compound	symmetry	case	theory	result	experiment
As2GeZn	R3m, no. 160	with the lattice vectors of ZnSnAs2	MS-PBEl	computed bandgap energy 0.00 eV	unstrained As2GeZn (chalcopyrite, I-42d): band gap = 1.15 eV (300 K)
ordered Cd0.5Zn0.5Se	R3m, no. 160	-	HSE06	computed direct band gap 1.695 eV	Cd0.5Zn0.5Se (alloy, F-43m): band gap = 2.1 eV (experimental value quoted from Adachi's 2009 compilation)